Calculations on Fe5Pt3Pd2 (space group P4/mmm, no. 123) with r2SCAN yield a cell volume per atom of 13.8 Å^3/atom.
Calculations on SrPtSn3 (space group Fmm2, no. 42) with HSE06 yield a cell volume per atom of 26.1 Å^3/atom.
With EAM (force field), we obtain for TiAu9 (space group C2/m, no. 12) a cell volume per atom of 17.2 Å^3/atom.
With r2SCAN, we obtain for Ge2SnSiC6 (space group Cm, no. 8) a cell volume per atom of 11.0 Å^3/atom.
With PET-OMAD-S (machine-learned potential), we obtain for RhAsP (space group P21/c, no. 14) a cell volume per atom of 16.0 Å^3/atom.
With PET-OMat-S (machine-learned potential), we obtain for Sn4Cd2Te3S3 (space group Amm2, no. 38) a cell volume per atom of 27.9 Å^3/atom.
With PBEsol, we obtain for TiW5Cu2 (space group P-4m2, no. 115) a cell volume per atom of 14.7 Å^3/atom.
With PBEsol, we obtain for SnGeC3Si7 (space group Cm, no. 8) a cell volume per atom of 15.1 Å^3/atom.
Calculations on BaCaCdPBi (space group Cmc21) with r2SCAN yield a cell volume per atom of 30.8 Å^3/atom.
Calculations on V8Mo (space group I4/mmm, no. 139) with PBEsol yield a cell volume per atom of 13.2 Å^3/atom.
Calculations on Ca3SiS (space group Imma, no. 74) with MACE-MPA-0+D3(BJ) (machine-learned potential) yield a cell volume per atom of 27.1 Å^3/atom.
Calculations on Ti4MoC4 (space group I4/m, no. 87) with PET-OMAD-S (machine-learned potential) yield a cell volume per atom of 10.9 Å^3/atom.
With HSE06, we obtain for Pb2SnSSe2 (space group Cm, no. 8) a cell volume per atom of 27.8 Å^3/atom.
Calculations on RhPt2Al3 (space group P4/mmm) with PBEsol yield a cell volume per atom of 13.9 Å^3/atom.
Calculations on Ba4Te3Se (space group Im-3m, no. 229) with PET-OMAD-S (machine-learned potential) yield a cell volume per atom of 35.0 Å^3/atom.
Calculations on cadmium oxide (space group I4/mcm, no. 140) with MACE-MPA-0 (machine-learned potential) yield a cell volume per atom of 17.9 Å^3/atom. In experiments on CdO (Fm-3m), the volume is 12.95 Å³/atom (diffraction).
With r2SCAN, we obtain for Nb2MoW3Cr2N4 (space group I4mm, no. 107) a cell volume per atom of 12.0 Å^3/atom.
With PET-MAD-S 1.6 (machine-learned potential), we obtain for Ga2AlP3 (space group Cc) a cell volume per atom of 20.3 Å^3/atom.
With PBEsol, we obtain for Mg3ZnSeS2Te (space group Pmm2, no. 25) a cell volume per atom of 24.8 Å^3/atom.
With LDA, we obtain for MgGaAlO4 (space group Imma, no. 74) a cell volume per atom of 9.8 Å^3/atom.
Calculations on BaMoF6 (space group R-3m) with r2SCAN yield a cell volume per atom of 14.9 Å^3/atom.
Calculations on MgCdTe2 (space group P4/mmm, no. 123) with r2SCAN yield a cell volume per atom of 27.4 Å^3/atom.
With MACE-MPA-0+D3(BJ) (machine-learned potential), we obtain for LaScO3 (space group P-6m2) a cell volume per atom of 18.6 Å^3/atom. Experiment gives LaScO3 (Pnma) a volume of 13.31 Å³/atom (diffraction).
With MACE-MPA-0 (machine-learned potential), we obtain for TiAlIr2Co4 (space group Pmm2, no. 25) a cell volume per atom of 12.6 Å^3/atom.
With PBEsol, we obtain for half-Heusler YbPtSb a cell volume per atom of 23.1 Å^3/atom.
With r2SCAN, we obtain for Mg3SeS2 (space group Pm, no. 6) a cell volume per atom of 23.7 Å^3/atom.
With PET-OMAD-S (machine-learned potential), we obtain for BaCa3Ge2 (space group Pmc21, no. 26) a cell volume per atom of 29.7 Å^3/atom.
Calculations on MgCdZnSe3 (space group P3m1, no. 156) with PET-OMAD-S (machine-learned potential) yield a cell volume per atom of 25.5 Å^3/atom.
Calculations on BaSr2Pd2 (space group Cmc21, no. 36) with PBEsol yield a cell volume per atom of 32.7 Å^3/atom.
With HSE06, we obtain for MgZnCd4S2Se4 (space group Cm, no. 8) a cell volume per atom of 26.3 Å^3/atom.
With PBEsol, we obtain for Hf2Se3 (space group P21/m) a cell volume per atom of 22.0 Å^3/atom.
With MACE-MPA-0 (machine-learned potential), we obtain for Zr4GaCo (space group I422, no. 97) a cell volume per atom of 19.4 Å^3/atom.